1. hexagonal close-packed nickel, shear strain of +3% between the [1-100] and [11-20] directions: DFT (PBEsol) lowest q = 0 optical phonon frequency ν<sub>opt</sub> (minus sign if imaginary) 139.1 cm-1
2. cubic MnCoNiZn in F-43m: HSE06 hybrid DFT D(E) averaged from about 0.2 eV below to about 0.2 eV above E<sub>F</sub> 0.477 states/eV per atom, electron spin polarization in an energy window around E<sub>F</sub> -44.72 %, highest spin magnetic moment among all atomic sites 4.048 Bohr magnetons
3. monoclinic Ag<sub>2</sub>CdGeSeSTe<sub>2</sub> in Cm: r2SCAN meta-GGA formation energy -0.28 eV atom⁻¹
4. rhombohedral TaNbCo<sub>3</sub>Ni in R3m: HSE06 hybrid DFT formation energy 0.24 eV atom⁻¹
5. tetragonal niobium arsenide in I4<sub>1</sub>md: HISS+SOC computed E<sub>g</sub> 0.00 eV [expt.: band gap 0 eV (a metal, no gap)]
6. NiBaO₂ in Cmcm: HSE06 hybrid DFT average volume per atom 15.7 Å^3/atom [expt.: volume 15.58 Å³/atom (diffraction)]
7. hexagonal Re<sub>3</sub>N in P-6m2: HISS (remark: without LO-TO splitting) ω<sub>max</sub>(Γ) 583 cm-1
8. Ti3Ge in Pm-3n, on the lattice of Ti3Sn: r2SCAN meta-GGA net spin moment 0.87 μB/atom
9. orthorhombic CsZnAgSe<sub>2</sub> in Cmme: r2SCAN meta-GGA (remark: doubtful) orientationally averaged effective hole mass (harmonic average) 0.932 m0
10. Ca3SeC3 in P-6m2, -2.25% uniaxial strain along [0001], other dimensions held: HSE06 hybrid DFT mean nearest-neighbour (NN) spacing 2.111 Å, shortest Se–neighbor distance in the first coordination shell 2.939 Å, longest Se bond length in the first coordination shell 2.939 Å
11. rhombohedral SrNiF<sub>6</sub> in R-3, in the CaNiF<sub>6</sub> lattice: DFT (PBEsol) lowest q = 0 optical phonon frequency ν<sub>opt</sub> (minus sign if imaginary) 104.7 cm-1, average high-frequency dielectric constant 3.205, n<sub>∞</sub> (orientational average) 1.790
12. trigonal In<sub>4</sub>N<sub>2</sub>PAs in P3m1: PET-OMat-S (machine-learned potential) formation energy 0.08 eV atom⁻¹
13. tetragonal TaZrCrRu in P4mm: HSE06 hybrid DFT average volume per atom 16.3 Å^3/atom
14. Fr2AgGaF6 in Fm-3m: HSE06 hybrid DFT cell length a 9.000 Å, ρ 6.721 g/cc, mean nearest-neighbour (NN) spacing 2.241 Å, shortest F–neighbor distance in the first coordination shell 1.919 Å, longest F bond length in the first coordination shell 1.919 Å
15. trigonal TiSi<sub>3</sub>C<sub>4</sub> in P3m1: TASK computed E<sub>g</sub> 1.47 eV
16. TaRhNi2 in I-4m2: DFT (PBEsol) ρ 13.00 g/cc, mean nearest-neighbour (NN) spacing 2.615 Å, cell length a 3.698 Å, unit-cell parameter c 7.496 Å, average distance from the Ni site to its 12 nearest neighbors 2.627 Å
17. tetragonal LaZn<sub>3</sub>Al in I4mm: GAM (remark: without LO-TO splitting) ω<sub>max</sub>(Γ) 322 cm-1
18. Hg5Cu in P4/mmm: TM D(E) averaged from about 0.2 eV below to about 0.2 eV above E<sub>F</sub> 0.346 states/eV per atom
19. rhombohedral GeSiC<sub>2</sub> in R3m, 20 GPa: DFT-LDA computed minimum direct band gap 2.099 eV
20. MgZnSe2 in I-42d: HSE06 hybrid DFT computed E<sub>g</sub> 2.97 eV
21. orthorhombic Ga<sub>3</sub>AlSb<sub>2</sub>As<sub>2</sub> in Amm2: DFT (PBEsol) compression modulus 59 GPa
22. cubic LiYAuAl in F-43m: MACE-MPA-0 (machine-learned potential) longitudinal sound velocity v<sub>l</sub> (polycrystalline) 4.318 km/s, polycrystalline shear wave velocity 2.144 km/s, Debye temperature from elastic constants 268.7 K
23. orthorhombic In<sub>2</sub>H<sub>2</sub>I<sub>3</sub>Br in Fmm2: r2SCAN meta-GGA ρ 4.451 g/cc, mean nearest-neighbour (NN) spacing 2.227 Å, cell length a 8.035 Å, cell parameter along the b axis 11.31 Å, unit-cell parameter c 11.37 Å, average distance from the In site to its 8 nearest neighbors 3.605 Å
24. cubic LiAg<sub>2</sub>Si in Fm-3m: MS1 average volume per atom 14.8 Å^3/atom
25. 2H-NbSe2 in P63/mmc, +4.5% shear strain between [1-100] and [0001]: vdW-DF-cx (remark: without LO-TO splitting) ω<sub>max</sub>(Γ) 295 cm-1
26. rhombohedral Sc<sub>2</sub>InS in R-3m: r2SCAN meta-GGA bulk resistivity at room temperature 28.5 micro-ohm cm
27. MnCu4In in F-43m, +3% uniaxial strain along [110]: PET-OMat-S (machine-learned potential) lowest q = 0 optical phonon frequency ν<sub>opt</sub> (minus sign if imaginary) 59.84 cm-1
28. W3Si4 in I4/mmm: r2SCAN meta-GGA ρ<sub>ab</sub> (phonon-limited, 300 K) 21.32 micro-ohm cm, phonon contribution to the c-axis resistivity at 300 K 17.85 micro-ohm cm, λ 0.140, electronic mean free path at T = 300 K 18.81 nm
29. trigonal Cd<sub>3</sub>Zn<sub>3</sub>SeTe<sub>5</sub> in P3m1, 1 GPa: Stillinger-Weber (force field) (remark: without LO-TO splitting) ω<sub>max</sub>(Γ) 293 cm-1
30. tetragonal Ba<sub>2</sub>MgF<sub>6</sub> in I4/mmm, -0.75% biaxial strain parallel to (001): HLE17 computed minimum direct band gap 8.315 eV
31. Hf2SiGe3N8 in C2/m: r²SCAN+D3(BJ)-ATM average volume per atom 10.8 Å^3/atom
32. MgBeZn2Te4 in R3m: PET-OMAD-S (machine-learned potential) (remark: without LO-TO splitting) ω<sub>max</sub>(Γ) 467 cm-1